r²SCAN+rVV10 predicts that cubic GaAs(100) on a tetragonal Sr3Ti2O7(001) substrate has an ideal work of separation (W_sep) of 1.11 J m-2, a closest atomic contact across the interface of 1.91 angstrom and an interface dipole of 2.97 eV.

r2SCAN predicts that the (011) surface of SrGa2Si2O8 in Pnma (remark: perhaps lowered by a distortion) has a surface energy γ of 1.0 J m-2.

r²SCAN+rVV10 gives tetragonal Zr2Si(211) on a hexagonal CdSe(10-10) substrate (remark: this method failed a lab check: work of separation) an ideal work of separation (W_sep) of 1.63 J m-2.

r²SCAN+rVV10 with HSE06 band edges predicts that the tetragonal ZnF2(101)/hexagonal WS2(0001) interface has a valence band step from the substrate to the film of -3.93 eV and a conduction band step from the substrate to the film of 0.717 eV.

r2SCAN predicts that CoSi on CdZnTe2(110) has a specific interfacial energy of 1.92 J m-2.

r²SCAN+rVV10 with HSE06 band edges predicts that the cubic SrS(100)/tetragonal Sr2ZnN2(001) interface has a valence band step from the substrate to the film of -2.30 eV and a conduction band step from the substrate to the film of -0.500 eV.

r2SCAN predicts that hafnon (HfSiO4) has an atomic volume of 11 Å3/atom. Experiment gives it a volume of 10.73 Å³/atom (diffraction).

r²SCAN+rVV10 predicts that orthorhombic ThS2(001) on a hexagonal CdSe(10-10) substrate has an ideal work of separation (W_sep) of 1.01 J m-2, a closest atomic contact across the interface of 2.54 angstrom and an interface dipole of -0.291 eV.